First-principles data

With GGA-PBEsol, we obtain for Fe3Pt in P2/m, no. 10 a volume of 12.6 Å³ per atom. When Fe3Pt (Pm-3m) is measured, the volume is 12.97 Å³/atom (diffraction). Calculations on cubic BaZrO3 in Pm-3m (-2% biaxial strain in the (110) plane) with r²SCAN yield a hole mass (harmonic mean over directions) of 1.292 m_e, an energy relative to the unstrained cell of 12.72 meV/atom and a mean in-plane stress, positive in tension of -7.083 GPa. Calculations on thortveitite-type indium disilicate with HISS+SOC yield a theoretical smallest direct gap of 5.923 eV. With LDA, we obtain for Sr3PtIn3Sn2 in P-62m, no. 189 a density of states within about 0.2 eV of the Fermi level of 0.408 states/eV per atom.